Computed values

monoclinic Sr₃Pt₂Bi₄ [C2/m] by r2SCAN+rVV10 => volume per atom 29.3 Å^3/atom
monoclinic Fe₅Te₄ [C2/m] by DFT-r2SCAN => volume per atom 20.2 Å^3/atom
cubic MgRh₂Ge [Fm-3m] by DFT-r2SCAN => volume per atom 13.8 Å^3/atom
monoclinic NiAl [C2/m] by DFT-r2SCAN => volume per atom 12.6 Å^3/atom; vs measured: NiAl (Pm-3m): volume = 11.96 Å³/atom (diffraction)
Y2ZrNiCu2Al3 [Amm2] by DFT-r2SCAN => volume per atom 17.9 Å^3/atom
tetragonal LiAc₂CoO₆ [I4/mmm] by r2SCAN+U => volume per atom 11.8 Å^3/atom
Ti12Sn3Sb [Pmmm] by DFT-r2SCAN => volume per atom 18.2 Å^3/atom
tetragonal ScHfCo₂ [P4/mmm] by DFT-r2SCAN => volume per atom 15.7 Å^3/atom
hexagonal Zr₄Al₃ [P6/mmm] by DFT-r2SCAN => volume per atom 19.8 Å^3/atom
monoclinic BaGd₂Si₃O₁₀ [P2₁/m] by DFT-r2SCAN => volume per atom 13.9 Å^3/atom; vs measured: volume = 13.84 Å³/atom (diffraction)
orthorhombic SrCaPtGa [Amm2] by DFT-r2SCAN => volume per atom 27.1 Å^3/atom
trigonal CeGaBr [P-3m1] by r2SCAN+rVV10 => volume per atom 28.4 Å^3/atom
monoclinic Ti₄Au₂Ga₅ [P2/m] by DFT-r2SCAN => volume per atom 16.2 Å^3/atom
monoclinic Nb₆CP₂ [C2/m] by DFT-r2SCAN => volume per atom 15.2 Å^3/atom
orthorhombic ScMo₃B₄ [Amm2] by DFT-r2SCAN => volume per atom 10.7 Å^3/atom
Ag3SeF [P21/c] by DFT-r2SCAN => volume per atom 17.9 Å^3/atom